formula	symmetry	experimental value	method	V/N [Å³ per atom]
In3S4	Cmmm	In3S4 (Fd-3m): volume = 22.02 Å³/atom (diffraction)	vdW-DF-cx	23.0